DFT results

OsPtLi$_2$O$_6$ in R-3, no. 148, -3% (0001) biaxial strain
functional: GGA-PBE
volume: 10 Å3/atom

Li2NbBiO6 in R3
functional: HSE06@PBE
theoretical energy band gap: 3.0 eV

In$_3$Au in P6$_3$/mmc, no. 194
functional: GGA-PBEsol
ρ: 8.630 g/cm³
average nearest-neighbor distance ⟨d$_{NN}$⟩: 2.831 angstrom
length of lattice vector a: 8.792 angstrom
length of lattice vector c: 3.113 angstrom
⟨d$_{NN}$⟩ (Au site, 8-fold coordination): 2.901 angstrom

KLaTi2O6 in Fm-3m
functional: GGA-PBEsol
wavenumber of the lowest-lying optical phonon at the Brillouin zone centre (negative if imaginary): -162.1 1/cm
average ε$_∞$: 6.758
mean long-wavelength refractive index: 2.599
birefringence (n$_e$ − n$_o$): 0.000

Heusler SnCuRh$_2$
functional: GGA-PBE
length of lattice vector a: 6.218 angstrom
ρ: 10.72 g/cm³
average nearest-neighbor distance ⟨d$_{NN}$⟩: 2.692 angstrom
experiment: a = 6.146 Å (diffraction)

delafossite copper indium oxide in R-3m, no. 166, +1.6% (10-10) biaxial strain
functional: PET-MAD-S 1.6 (machine-learned potential)
volume: 14 Å3/atom
experiment: unstrained CuInO2 (R-3m): volume 13.60 Å³/atom (diffraction)

corundum-type Ti2O3 in R-3c, +1% uniaxial strain along [0001]
functional: MACE-MPA-0 (machine-learned potential)
volume: 11 Å3/atom
experiment: unstrained Ti2O3 (R-3c): volume 10.53 Å³/atom (diffraction)

Sc$_2$GaYB$_2$N$_6$ in C2, no. 5, under 2 GPa
functional: GGA-PBE
volume: 12 Å3/atom

Ag (silver) in Cmcm, no. 63
functional: GGA-PBEsol
volume: 17 Å3/atom
experiment: Ag (Fm-3m): volume 17.06 Å³/atom (diffraction)

SiO$_2$ (silica) in C2/m, no. 12
functional: GGA-PBE
theoretical minimum direct energy gap: 5.467 eV
experiment: SiO2 (P42/mnm): optical gap 8.75 eV (single crystal, 290 K, optical absorption threshold)

Ti$_2$Ba$_2$N$_3$F$_3$ in Cm, no. 8, +0.8% (010) biaxial strain
functional: GGA-PBE
length of lattice vector a: 5.849 angstrom
length of lattice vector b: 5.795 angstrom
length of lattice vector c: 9.037 angstrom
ρ: 5.090 g/cm³
average nearest-neighbor distance ⟨d$_{NN}$⟩: 2.113 angstrom
shortest F–X distance (X in the first shell): 2.075 angstrom

W$_3$ZrHf$_4$C$_8$ in Cm, no. 8, +2.4% (001) biaxial strain
functional: GGA-PBEsol
remark: doubtful
energy difference ΔE with respect to the unstrained lattice: 23.74 meV atom⁻¹